Co2NiPt2CuAl6 (Pmm2, no. 25) was studied in GGA-PBEsol, where its lattice parameter along the a axis equals 3.103 Å, its b-axis length equals 4.048 Å, its length of lattice vector c equals 12.11 Å, its mass density equals 8.649 g/cm^3 and its mean nearest-neighbour (NN) spacing equals 2.501 Å.
Within LAK, Sr2TiSnO6 (Fm-3m) (at 6 GPa) is found to have a calculated Eg of 3.8 eV.
indium bismuthide (InBi) (R-3m, no. 166) was studied in r2SCAN meta-GGA, where its mean atomic volume equals 30 Å³ per atom. When InBi (P4/nmm) is measured, the volume is 29.88 Å³/atom (diffraction).
Within GGA-PBEsol, ScGaN2 (P4/mmm, no. 123) is found to have a compression modulus of 209 GPa.
CoRh (P3m1) was studied in GGA-PBEsol, where its mass density equals 10.93 g/cm^3, its mean nearest-neighbour (NN) spacing equals 2.516 Å, its lattice parameter along the a axis equals 2.611 Å, its length of lattice vector c equals 12.49 Å and its mean distance between the rhodium site and the 12 closest atoms equals 2.615 Å.
ScGaO3 (R3c) (-3% uniaxial strain along [0001], other dimensions held) was studied in GGA-PBEsol, where its mean nearest-neighbour (NN) spacing equals 1.948 Å, its minimum distance from Ga to its nearest neighbors equals 1.923 Å and its longest Ga bond length in the first coordination shell equals 2.070 Å.
Ti3Hf2CrN6 (P-6, no. 174) was studied in GGA-PBEsol, where its mass density equals 8.187 g/cm^3, its mean nearest-neighbour (NN) spacing equals 2.028 Å, its lattice parameter along the a axis equals 5.109 Å, its length of lattice vector c equals 5.712 Å and its mean distance between the hafnium site and the 6 closest atoms equals 2.181 Å.
Within MEAM (force field), hcp iridium ((11-20)-plane biaxial strain: +3%, cell clamped out of plane) is found to have an energy relative to the unstrained structure of 64.22 meV per atom and an average in-plane stress (tensile positive) of 22.33 GPa.